CrNiAs in P-62m, No. 189 was studied in r²SCAN+rVV10, where its total magnetic moment per atom equals 1.05 μB per atom. Measurements on it find a net moment of 0.37 μB/atom (at 4.2 K, from magnetisation, by an Arrott plot, on a polycrystal).